Computed values

| crystal | symmetry | functional | result | expt. |
|---|---|---|---|---|
| Ga2Al3N5 | Imm2 | r2SCAN | lattice constant a 3.129 Å; lattice constant b 15.64 Å; lattice constant c 4.416 Å; density 4.463 g/cm³; mean distance to the nearest neighbour 1.899 Å; shortest distance from N to its first shell of neighbours 1.884 Å | - |
| SrCuSF | P4/nmm | r2SCAN | lattice constant a 3.938 Å; lattice constant c 8.669 Å; density 4.995 g/cm³; mean distance to the nearest neighbour 2.434 Å | a = 3.956, c = 8.659 Å (diffraction) |